We ran Stillinger-Weber (force field) on ordered HgSe$_{0.5}$Te$_{0.5}$ [No. 160] and found that its average volume per atom is 30.8 Å³/atom.
We ran HSE06 hybrid DFT on ordered NbAs$_{1.5}$P$_{0.5}$(010) [No. 8] (8.3 Å film) (remark: doubtful) and found that its work function φ is 4.59 eV.
When a N-for-O substitution (N$_{\mathrm{O}}$) (4-fold site) in M'-type YTaO$_{4}$ (12.5% N) is calculated with DFT (PBE), the unit cell dimension a is 5.103 angstrom, the unit-cell edge length b is 5.530 angstrom, the lattice constant c is 5.458 angstrom, the mean distance between the dopant and the closest atom is 2.001 angstrom and the volumetric strain based on volume per atom is 1.235 %.
We ran PET-OMat-S (machine-learned potential) on Hf$_{2}$TiVN$_{4}$ [No. 65] and found that its ΔE$_{f}$ is -1.58 eV atom⁻¹.
We ran SCAN on ordered Cd$_{0.6}$Zn$_{0.4}$Te [No. 44] (remark: doubtful: it includes the strain energy of another functional's geometry) and found that its ΔE$_{f}$ is -0.47 eV atom⁻¹.
We ran HSE06@PBE on a (110) film of MgO (about 7 Å thick) and found that its ionization energy is 5.93 eV.
We ran DFT (PBE) on VNbC$_{2}$ [No. 166] and found that its ΔE$_{f}$ is -0.52 eV atom⁻¹.
We ran HSE06 hybrid DFT on CdZnSSe(11-20) [No. 160] (8.1 Å film) and found that its conduction band minimum below the vacuum level is 3.64 eV.
When ZrHf2C2N [C2] is calculated with DFT (PBEsol) (remark: doubtful: it includes the strain energy of another functional's geometry), the excess enthalpy over a mechanical mixture of Immm ZrHf$_{2}$N$_{3}$ and Immm ZrHf$_{2}$C$_{3}$ is -57.96 meV per atom.
When Fe$_{3}$PtNi$_{2}$ [No. 65] is calculated with SevenNet-0 (machine-learned potential), the G$_{H}$ is 53.13 GPa, the isotropic Young's modulus in the Voigt–Reuss–Hill (VRH) scheme is 143.4 GPa, the VRH Poisson's ratio is 0.349, the speed of sound (longitudinal, polycrystalline) is 4.551 km s⁻¹, the polycrystalline shear wave velocity is 2.189 km s⁻¹ and the Debye temperature (elastic) is 320.2 K.
We ran HSE06 hybrid DFT on NaLiCu$_{2}$Hf$_{4}$Se$_{10}$ [No. 38] (remark: doubtful: it includes the strain energy of another functional's geometry) and found that its excess enthalpy over a mechanical mixture of Cmcm NaCuHf$_{2}$Se$_{5}$ and Cmcm LiCuHf$_{2}$Se$_{5}$ is 0.602 meV per atom.
When the (11-20) surface of NbMoN2 [P-6m2] (5.9 Å film) is calculated with PW91, the D(E) averaged from about 0.2 eV below to about 0.2 eV above E$_{F}$ is 0.445 states/eV per atom.
When Cu$_{4}$Al$_{3}$(100) [No. 12] (4.2 Å film) is calculated with PW91, the D(E) averaged from about 0.2 eV below to about 0.2 eV above E$_{F}$ is 0.389 states/eV per atom.
When zinc-blende AlAs is calculated with MACE-MPA-0 (machine-learned potential), the average volume per atom is 23.4 Å³/atom. In the lab, it shows a volume of 22.67 Å³/atom (diffraction).
We ran DFT (PBE) on Y$_{2}$ScAlN$_{4}$ [No. 166] and found that its unit cell dimension a is 3.283 angstrom, its lattice constant c is 31.77 angstrom, its density ρ is 5.138 g/cm3, its average nearest-neighbour interatomic distance is 2.279 angstrom and its smallest interatomic separation is 2.200 angstrom.
We ran DFT (PBEsol) on Ge$_{2}$Si(11-20) [No. 156] (4.0 Å film, hydrogen-capped) and found that its surface energy referenced to the bulk and molecular H$_{2}$ is 0.274 J m-2.
We ran r2SCAN meta-GGA on a neutral O vacancy (V$_{\mathrm{O}}$) in NbO [No. 221] (24-atom cell, Nb-rich) and found that its E$_{form}$ is 1.80 eV.
When a neutral N vacancy (V$_{\mathrm{N}}$) (site 1 of 6) in La$_{3}$Sc$_{2}$InN$_{6}$ [No. 156] (36-atom cell) is calculated with DFT (PBE), the average outward displacement of the defect's nearest neighbors is 0.186 angstrom and the maximum atomic displacement in the host lattice is 0.307 angstrom.
We ran DFT-LDA on a two-dimensional crystal of monoclinic Bi4SSeTe4 [#12] (2L) and found that its ionization energy is 5.38 eV.
We ran DFT (PBEsol) on Zn substituting for B (site 2 of 4) in InAlB4N6 [Cm] (1 in 12) (remark: doubtful) and found that its total spin moment m$_{s}$ of the cell is 0.335 μ_B and its largest local magnetic moment (spin contribution) is 0.070 μ_B.
We ran DFT (PBE) on hcp Pd [P63/mmc] and found that its D(E) averaged from about 0.2 eV below to about 0.2 eV above E$_{F}$ is 2.421 states/eV per atom.
We ran PET-OMat-S (machine-learned potential) on a Co-for-Al substitution (Co$_{\mathrm{Al}}$) in In$_{2}$AlSb$_{3}$ [No. 119] (1 in 5) and found that its ΔE$_{sub}$ is 1.69 eV.
We ran vdW-DF-cx on antifluorite Li$_{2}$O(110) (13.1 Å film) and found that its specific surface energy is 1.20 J m-2.
When CSi$_{2}$ [No. 74] is calculated with non-SCC DFTB (tight binding) (remark: doubtful: it relaxed to a cell whose proportions differ from the given one's by over 8%), the average volume per atom is 15.4 Å³/atom.